Calculated properties

Calculations on LiCu [R-3m] with vdW-DF-cx yield an atomic volume of 12.4 Å3/atom.
Calculations on Co2NiSi6 [I4/mmm, No. 139] (+2% biaxial strain in the (001) plane) with PET-OMat-S (machine-learned potential) yield a strain energy Es of 5.535 meV atom⁻¹ and an average in-plane normal stress (+ tensile, − compressive) of 3.448 GPa.
With PBE+D3(BJ), we obtain for Zn2SO4 [P2/c, No. 13] a formation energy per atom of -1.19 eV per atom.
With DFT (r2SCAN), we obtain for Mg2CdGeO4 [P4mm, No. 99] (on the lattice of Mg2CdSnO4) a computed minimum direct band gap of 1.150 eV.
With HSE06@PBE, we obtain for MgWO4 [I41/amd] a computed minimum direct band gap of 6.278 eV. Experiment gives MgWO4 (wolframite, monoclinic, P2/c) a band gap of 4.06 eV.
With hybrid DFT (HSE06), we obtain for ordered PbS0.9Se0.1 [C2/m, No. 12] (+4.5% uniaxial strain along [001]) (remark: doubtful: the cell's symmetry or starting geometry may have kept it from a lower structure) a computed minimum direct band gap of 0.879 eV.
With DFT-PBEsol, we obtain for Ag2AuSn [P3m1, No. 156] (+1.5% biaxial strain in the (0001) plane, other dimensions held) (remark: doubtful) a D(E) averaged from about 0.2 eV below to about 0.2 eV above EF of 0.315 states/eV per atom.
With DFT-PBE, we obtain for CsCl-type TiAu a D(E) averaged from about 0.2 eV below to about 0.2 eV above EF of 1.197 states/eV per atom, a mean Fermi velocity ⟨vF⟩ of 2.699 10⁵ m/s, a degree of spin polarisation around EF of 24.83 % and a maximum local spin moment of 0.578 μB. Measurements on TiAu (Pmma) find an ordered moment of 0.15 μB (for Ti, at 2 K, by neutron diffraction, on a polycrystal).
With WC, we obtain for PtNiSi2 [Pmc21, No. 26] (+1% uniaxial strain along [010]) (remark: doubtful: it includes the strain energy of another functional's geometry) a strain energy Es of 2.113 meV atom⁻¹.
Calculations on Mo3Ag [P2/m] (+3% uniaxial strain along [100]) with RPBE yield an atomic volume of 16.6 Å3/atom.
Calculations on antifluorite Mg2Ge [Fm-3m, No. 225] (at 3 GPa) with DFT (r2SCAN) yield a direction-averaged hole mass mh (harmonic mean) of 0.217 mₑ and a melting temperature Tm of 1515 K. Experimentally, Mg2Ge (CaF2 type, Fm-3m) at ambient pressure has a hole mass of 0.31 m_e (two degenerate upper valence bands, single value). Experimentally, Mg2Ge (cubic, Fm-3m) at ambient pressure has a melting point of 1117 °C.
Calculations on PbCaTi2O6 [R3m, No. 160] (-2% biaxial strain in the (0001) plane) with DFT-PBEsol yield an out-of-plane strain ε⊥ for the (0001) orientation of 1.492 %.
With SCAN, we obtain for TaMoRu3Co3 [P4mm, No. 99] a D(E) averaged from about 0.2 eV below to about 0.2 eV above EF of 0.732 states/eV per atom.
With DFT (r2SCAN), we obtain for TiVSiGe [Pmm2, No. 25] (remark: doubtful: it relaxed to a cell whose proportions differ from the given one's by over 8%) an atomic volume of 14.4 Å3/atom.
Calculations on wurtzite InSb (-1% biaxial strain in the (0001) plane) with DFT (LDA) yield a lowest q = 0 optical phonon frequency ν_opt (minus sign if imaginary) of 27.88 1/cm.
Calculations on Pd3AlPb2I2 [Imm2, No. 44] with DFT-PBE (remark: doubtful: the k-mesh, or the interpolation on it, may be too coarse) yield a D(E) averaged from about 0.2 eV below to about 0.2 eV above EF of 0.330 states/eV per atom.
With DFT-PBE, we obtain for Ca2HfZrS6 [R3, No. 146] (at 2 GPa) a relative volume change of -2.749 %.
Calculations on antiperovskite Sr3PbO with PBE+D3(BJ) yield a K0 of 43 GPa.
With WC, we obtain for wurtzite AlAs [P63mc, No. 186] (+0.75% uniaxial strain along [1-100]) a computed electronic band gap of 1.58 eV. Experiment gives unstrained AlAs (F-43m) a band gap of 2.15 eV (300 K).
Calculations on AgSn [P-6m2, No. 187] with DFT (r2SCAN) yield a D(E) averaged from about 0.2 eV below to about 0.2 eV above EF of 0.333 states/eV per atom and a mean Fermi velocity ⟨vF⟩ of 12.81 10⁵ m/s.
With DFT (r2SCAN), we obtain for HgRuPBi [R3m] a D(E) averaged from about 0.2 eV below to about 0.2 eV above EF of 0.562 states/eV per atom and a mean Fermi velocity ⟨vF⟩ of 5.145 10⁵ m/s.
With HSE06@PBE, we obtain for In2Al8P5Sb5 [Cm, No. 8] (+1.5% uniaxial strain along [010]) a computed minimum direct band gap of 1.192 eV.
Calculations on KNaZn2F6 [Fm-3m, No. 225] (+1.5% uniaxial strain along [001]) with DFT-PBE (remark: doubtful) yield a direction-averaged hole mass mh (harmonic mean) of 1.133 mₑ.
Calculations on ordered InP0.4As0.6 [R3m, No. 160] (-0.75% biaxial strain in the (11-20) plane) with DFT-PBEsol yield an atomic volume of 26.8 Å3/atom.
Calculations on ordered Mo0.75W0.25S2 [Imm2, No. 44] (-1% biaxial strain in the (010) plane) with optB88-vdW yield an atomic volume of 18.2 Å3/atom.
With DFT (r2SCAN), we obtain for NiAs-type CrTe [P63/mmc, No. 194] (no spin) an atomic volume of 18.5 Å3/atom. In experiments on CrTe (P63/mmc), the volume is 21.31 Å³/atom (diffraction).
With MACE-MPA-0 (machine-learned potential), we obtain for Pd2Ni5 [Immm, No. 71] (remark: without LO-TO splitting) a maximum zone-center phonon frequency (no LO-TO splitting) of 235 1/cm.
Calculations on CdSnO3 [R32] (+3% biaxial strain in the (0001) plane) with WC yield a computed minimum direct band gap of 0.542 eV. When unstrained CdSnO3 (Pnma) is measured, the band gap is 3.0 eV (powder).
With PET-OMat-S (machine-learned potential), we obtain for GeTiO4 [Cmmm] (remark: without LO-TO splitting) a maximum zone-center phonon frequency (no LO-TO splitting) of 772 1/cm.
Calculations on ordered Mg0.5Zn0.5Te [P3m1, No. 156] with GLLB-SC yield a computed minimum direct band gap of 2.224 eV.
Calculations on VSnSe4 [P2/m] with rev-vdW-DF2 (remark: doubtful: it includes the strain energy of another functional's geometry) yield a formation energy per atom of -0.45 eV per atom.
Calculations on BaSrBi [I4/mmm] (-2% biaxial strain in the (001) plane) with DFT-PBEsol yield an out-of-plane strain ε⊥ for the (001) orientation of 0.976 %.